First-principles data

According to PET-OMat-S (machine-learned potential), zinc-blende CdSe (under uniaxial strain of +1.5% in the [001] direction) (remark: without LO-TO splitting) has a top zone-centre optical mode of 156 cm-1. Experimentally, unstrained CdSe (zincblende, F-43m) has a zone-centre TO phonon of 169 cm⁻¹ (300 K).
At the SevenNet-l3i5 (machine-learned potential) level, TaNbCr2Al2C2 [P3m1] (remark: without LO-TO splitting) shows a top zone-centre optical mode of 593 cm-1.
According to PET-OMat-S+D3(BJ) (machine-learned potential), Hf3Si3N8 [R-3m] (remark: without LO-TO splitting) has a top zone-centre optical mode of 898 cm-1.
At the PET-OMat-S (machine-learned potential) level, InBNAs [P3m1] (remark: without LO-TO splitting) shows a top zone-centre optical mode of 876 cm-1.
At the DFT-r2SCAN level, an atomically thin sheet of MoSSe (remark: without LO-TO splitting) shows a top zone-centre optical mode of 441 cm-1.
According to MS2, an atomically thin sheet of MoSe2 (remark: without LO-TO splitting) has a top zone-centre optical mode of 361 cm-1.
According to PET-MAD-S 1.6 (machine-learned potential), AlGaIn4P6 [P3m1] (remark: without LO-TO splitting) has a top zone-centre optical mode of 442 cm-1.
According to DFT-PBE, VTl3Se4 [I-43m] (remark: without LO-TO splitting) has a top zone-centre optical mode of 361 cm-1. As measured, it has a highest zone-centre phonon of 366 cm⁻¹ (at 300 K, by Raman spectroscopy).